Simulation summary

Q: What does PET-MAD-S 1.6 (machine-learned potential) give for Mg3Zn2STe4 (Cm)?
A: The K0 is 43 GPa.

Q: What does r²SCAN give for MgHg3Se3Te (P3m1)?
A: The atomic volume is 30.2 Å3/atom.

Q: What does r²SCAN give for SnSi5P8 (Pm) (remark: doubtful: the cells may differ in a second way, such as a distortion that only some of them made, so their differences needn't come from the stated change)?
A: The atomic volume is 22.7 Å3/atom.

Q: What does r2SCAN+D4 give for LaZnSi (P6_3/mmc)?
A: The atomic volume is 22.3 Å3/atom.

Q: What does optB88-vdW give for Na7TaO6 (R3)?
A: The ΔEf is -2.07 eV per atom.

Task: estimate the HSE result for Y2InGa (Amm2).
Answer: calculated energy band gap 0.00 eV

Q: What does GGA-PBEsol give for β-HgS (biaxially strained by +1% in the (001) plane)?
A: The atomic volume is 25.6 Å3/atom.
In the lab, unstrained HgS (F-43m) shows a volume of 25.05 Å³/atom (diffraction).

Q: What does r2SCAN+SOC give for Cs2AgTlCl2F4 (I4/mmm)?
A: The ΔEf is -1.98 eV per atom.